DFT results

Q: What does r²SCAN give for the Na3CoO2(100) surface (P42/mnm) (13.9 Å thick)?
A: The largest spin moment on one atom is 1.744 μB.

Task: estimate the HSE result for the RbAmO2F2(11-20) surface (R-3m) (4.2 Å thick).
Answer: largest spin moment on one atom 3.441 μB

Task: estimate the HISS result for the (110) surface of MnCoO4 (Imma) (6.0 Å film).
Answer: largest spin moment on one atom 2.826 μB

Task: estimate the r²SCAN result for Sn substituting for Cu in 3R β-CuCNS (R3m) (1 in 8) (remark: doubtful: differences from other cells or methods may come from unequal k-meshes, smearings or other settings).
Answer: largest spin moment on one atom 0.116 μB

Q: What does GGA-PBEsol give for a neutral aluminum monovacancy (V_Al) (site 6 of 6) in ordered Ga0.25Al0.75As (P3m1) (periodic cell with 64 atoms)?
A: The largest spin moment on one atom is 0.232 μB.

Q: What does r²SCAN give for natrochalcite-type NaH3Co2Mo2O10?
A: The largest spin moment on one atom is 2.634 μB.

Q: What does r2SCAN+D3(BJ)-ATM give for CuSeO4 (C2/c)?
A: The largest spin moment on one atom is 0.697 μB.
Experiment gives CuSeO4 (Pnma) an ordered moment of 0.9 μB (for Cu, give or take 0.1, at 7.2 K, by neutron diffraction, on a powder).

Task: estimate the r²SCAN result for a substitutional chromium impurity at the molybdenum site (Cr_Mo) (next to 6 Se) in NbMo3Se4Te4 (P3m1) (sublattice concentration 1/9).
Answer: largest spin moment on one atom 2.361 μB

Task: estimate the HSE result for the PbCuF4(010) surface (C2/m) (11.5 Å thick).
Answer: largest spin moment on one atom 0.810 μB

Task: estimate the HSE result for the Fr3FeF6(110) surface (Fm-3m) (6.8 Å thick).
Answer: largest spin moment on one atom 4.236 μB

Task: estimate the GGA-PBEsol result for Cs12Pt6CP11 (P1).
Answer: largest spin moment on one atom 0.165 μB

Q: What does GGA-PBEsol give for CuMoO4 (Cmcm)?
A: The largest spin moment on one atom is 0.625 μB.